crystal; space group; method; remark; formation enthalpy [eV per atom]; experiment
Cs2Au2SeS5; C2; TPSS; doubtful: it includes the strain energy of another functional's geometry; -0.45; -
Lu2CoCuO6; R-3; DFT-PBEsol; -; -2.18; -
LaLuRu2O6; R3; DFT-r2SCAN; -; -2.27; -
TiMnRhGe; F-43m; BEEF-vdW; -; -0.56; -
Pb3Se4; Pbam; mBEEF; doubtful: it includes the strain energy of another functional's geometry; -0.26; -
selenium(IV) oxide; C2/c; RPA@r2SCAN; -; -0.66; SeO2 (P42/mbc): formation enthalpy -225.1 kJ/mol (298 K)
ZrAgZn; P-62m; WC; doubtful: it includes the strain energy of another functional's geometry; -0.13; -
CdSn3Se2Te2; R3m; mBEEF; doubtful: it includes the strain energy of another functional's geometry; -0.29; -
Sc3P2Bi; P63/mmc; DFT-r2SCAN; -; -1.41; -
CuLi2IrH6; P-3m1; SG4; -; -0.25; -
Ga2Al5P4Bi3; R3m; PET-OMAD-S (machine-learned potential); -; -0.16; -
SnMoSSe3; Pm; MS-PBEl; doubtful: it includes the strain energy of another functional's geometry; -0.26; -
Ti3NiGe2Si2; Pmm2; MACE-MPA-0 (machine-learned potential); -; -0.40; -
RbZnP; P-6m2; BEEF-vdW; -; -0.45; -
B2Al3AsSb4; Cm; PET-OMat-S+D3(BJ) (machine-learned potential); -; 0.20; -
PtAu4; Immm; DFT-r2SCAN; -; 0.02; -
C4H9PO4Te; Pc; rVV10; -; -0.46; -
Sr2NiH4; I4/mmm; vdW-DF-cx; -; -0.49; -
LaPtAlO6; P312; RPA@r2SCAN; -; -2.00; -
ScTiZr6; P-6m2; DFT-r2SCAN; -; 0.00; -
NbCo2Fe; P4/mmm; DFT-PBEsol; not the ground state; -0.04; -
HfTa2SiC4; P3m1; LAK; -; -0.12; -
La2Ni4GaAl3; P-4m2; PET-OMat-S (machine-learned potential); -; -0.54; -
YCu4Al2; I4/mmm; DFT-HSE06; doubtful: it includes the strain energy of another functional's geometry; -0.37; -
VNi3AlGa; P4mm; RPA@r2SCAN; doubtful: it includes the strain energy of another functional's geometry; -0.36; -
Cu2MnGeSe4; I-42m; DFT-PBEsol; -; -0.24; -
Cu4ReTe3Se; Cm; SOGGA11; doubtful: it includes the strain energy of another functional's geometry; 0.13; -
IrPd2AgO6; R3; r2SCAN+rVV10; -; -0.49; -
Lu2Pt; Pnma; vdW-DF2; doubtful: it includes the strain energy of another functional's geometry; -1.00; -
PuPt3; P4/mmm; MACE-MPA-0 (machine-learned potential); not the ground state; -0.75; PuPt3 (Pm-3m): formation enthalpy -219 kJ/mol (298 K, Knudsen effusion mass spectrometry)
KTlRuF6; F-43m; SOGGA11; doubtful: it includes the strain energy of another functional's geometry; -1.85; -
zirconium ditelluride; R-3m; HSE06+D3(BJ); doubtful: it includes the strain energy of another functional's geometry; -0.99; ZrTe2 (P-3m1): formation enthalpy -294.1 kJ/mol (powder, 298.15 K, fluorine combustion calorimetry)